{"formula": "rhombohedral AlGaMg3O6", "sg": "No. 160", "case": "uniaxially strained by +1% along [0001]", "xc": "GGA-PBE", "strain energy Es [meV atom⁻¹]": 0.711, "σ (uniaxial, tension positive) [GPa]": 2.038}
{"formula": "RbV4O10", "sg": "C2/m", "xc": "PBE+U", "lattice parameter along the a axis [Å]": 11.74, "lattice constant b [Å]": 3.720, "c-axis length [Å]": 10.16, "angle between the a and c axes of the conventional cell [deg]": 100.7, "measured": "a = 11.596, b = 3.691, c = 9.723 Å (single crystal, single-crystal diffraction, on the paper's own axes)"}